Task: estimate the PBEsol+DMFT result for Cu₄MnS₇Si₂ (No. 5).
Answer: long-time d-shell moment in the paramagnet (maximum over sites) 4.778 Bohr magnetons and instantaneous d-shell moment (maximum over sites) 4.802 Bohr magnetons

Task: estimate the HSE06 result for CrFeV₂ (No. 225).
Answer: calculated energy band gap 0.00 eV

Task: estimate the HSE06 result for MnNi₄Pt (No. 65).
Answer: formation energy -0.34 eV per atom

Task: estimate the r2SCAN+SOC result for CoW (No. 221) (remark: not the ground state).
Answer: net magnetization 1.16 μB per atom

Task: estimate the MACE-MPA-0 (machine-learned potential) result for AgCo₃Rh (No. 160).
Answer: formation energy 0.23 eV per atom

Q: What does PBEsol give for SrCd6As2 (P4/mmm) (at 3 GPa)?
A: The V/N is 21.3 Å3/atom.

Task: estimate the r2SCAN result for Ga2AlNAs2 (P-3m1).
Answer: formation energy 0.10 eV per atom

Task: estimate the LDA result for face-centered tetragonal In.
Answer: V/N 24.5 Å3/atom
When it is measured, the volume is 25.49 Å³/atom (diffraction).

Q: What does TPSS give for AlB2-type B₂Cr (No. 191)?
A: The electronic density of states near the Fermi level (within about 0.2 eV) is 0.671 states/eV per atom, the Fermi-surface average of vF is 3.113 10⁵ m/s, the spin polarization P close to the Fermi level is 45.30 % and the largest on-site spin moment is 1.399 Bohr magnetons.
In the lab, B2Cr (P6/mmm) shows an ordered moment of 0.5 μB (for Cr, in a cycloidal order, by neutron scattering, on a very thin sample).

Task: estimate the rVV10 result for AlCo₂Si (No. 225) (opposite spins on successive (001) layers).
Answer: net magnetization 0.00 μB per atom

Task: estimate the r2SCAN result for Cu₂HgS₄Si (No. 121) (pressure: 2 GPa).
Answer: calculated energy band gap 0.78 eV

Task: estimate the PBEsol result for Lu₂NbO₇Ti (No. 63).
Answer: largest on-site spin moment 0.912 Bohr magnetons

Q: What does r2SCAN give for AgBaPSe₄ (No. 82) (remark: doubtful: it relaxed to a cell whose proportions differ from the given one's by over 8%)?
A: The calculated smallest direct gap is 1.919 eV.

Q: What does PBEsol give for FeIr3 (Pm-3m)?
A: The lattice constant a is 3.769 Å, the crystallographic density Dx is 19.62 g/cc, the mean distance to the closest neighbouring atom is 2.665 Å, the min. Fe–1NN distance is 2.665 Å and the first-shell Fe bond distance (max.) is 2.665 Å.
In experiments on it, a = 3.792 Å (chengdeite) and the density is 19.3 g/cm³ (chengdeite, X-ray density).

Task: estimate the rVV10 result for CH₇Ga₃O (No. 2) (remark: doubtful).
Answer: harmonic average of the effective mass of holes over crystal directions 0.830 mₑ

Task: estimate the r2SCAN result for Cr3PtAu4 (P2/m) (+1.2% uniaxial strain along [100]).
Answer: V/N 16.3 Å3/atom

Q: What does M11-L give for C₉H₆AuClN₃PS₃ (No. 2) (pressure: 4 GPa)?
A: The harmonic average of the effective mass of holes over crystal directions is 1.710 mₑ.

Task: estimate the LDA result for BF₂ (No. 225) (remark: doubtful: it includes the strain energy of another functional's geometry).
Answer: relative energy vs. the P21/c polymorph 1981 meV atom⁻¹

Q: What does HSE06 give for a sheet of Sn4Se3Te (+0.75% biaxial strain in its plane)?
A: The calculated smallest direct gap is 1.528 eV and the harmonic average of the effective mass of holes over crystal directions is 0.204 mₑ.

Task: estimate the rMS-RPBEl result for Mg4Hf4Cu3AgAu4 (P-43m) (on the lattice of Mg4Hf4Cu3AgZn4).
Answer: calculated energy band gap 0.00 eV

Q: What does PET-OMat-S (machine-learned potential) give for Ge₃Si (No. 122)?
A: The V/N is 22.9 Å3/atom.

Q: What does HSE06 give for CdNa₂S₃SeSi (No. 35)?
A: The calculated energy band gap is 3.30 eV.

Task: estimate the PET-OMat-S (machine-learned potential) result for AlCoGaY (No. 36).
Answer: shear modulus (VRH average) 38.99 GPa, VRH-averaged elastic modulus E 101.8 GPa, Hill-averaged Poisson ratio 0.306, speed of sound (longitudinal, polycrystalline) 4.908 km s⁻¹, speed of sound (shear waves, polycrystal) 2.596 km s⁻¹ and Debye temperature from elastic constants 332.5 K

Task: estimate the r2SCAN result for Bi₂Ge₃O₉ (No. 176) (+0.5% (0001) biaxial strain).
Answer: lattice constant a 7.029 Å, lattice parameter c 9.876 Å, crystallographic density Dx 6.130 g/cc, mean distance to the closest neighbouring atom 1.802 Å, min. Ge–1NN distance 1.738 Å and first-shell Ge bond distance (max.) 1.781 Å
In experiments on unstrained Bi2Ge3O9 (P63/m), a = 7.006, c = 9.786 Å (diffraction).

Q: What does sX-LDA give for InSc₂Te (No. 194) (constrained to the Sc₂InSe lattice)?
A: The calculated energy band gap is 0.00 eV.

Task: estimate the vdW-DF2 result for AuCs₃K₂P₂ (No. 166).
Answer: calculated smallest direct gap 1.347 eV

Task: estimate the PET-MAD-S 1.6 (machine-learned potential) result for NbSn₂TaY₂ (No. 115) (remark: doubtful: the cell is unstable against strain in DFT).
Answer: elastic modulus C11 99.19 GPa, elastic modulus C12 99.31 GPa, elastic modulus C13 44.48 GPa, elastic modulus C33 150.8 GPa and elastic modulus C44 43.47 GPa

Task: estimate the HSE06 result for Hf₃Pb (No. 223).
Answer: electronic density of states near the Fermi level (within about 0.2 eV) 0.878 states/eV per atom

Task: estimate the PBEsol+D3 result for α-N₅P₃ (No. 15) (remark: doubtful: it includes the strain energy of another functional's geometry).
Answer: formation energy -0.40 eV per atom
Experiment gives N5P3 (phase not stated) a formation enthalpy of -298 kJ/mol, or -0.386 eV/atom.

Q: What does r2SCAN give for monoclinic O₃Y₂ (pressure: 5 GPa)?
A: The electron effective mass is 1.16 mₑ.

Q: What does r2SCAN give for RuS₄Sr₂ (No. 139) (pressure: 4 GPa)?
A: The electronic density of states near the Fermi level (within about 0.2 eV) is 0.603 states/eV per atom.

Q: What does r2SCAN give for AlMo₄Ru₅ (No. 123)?
A: The formation energy is -0.09 eV per atom.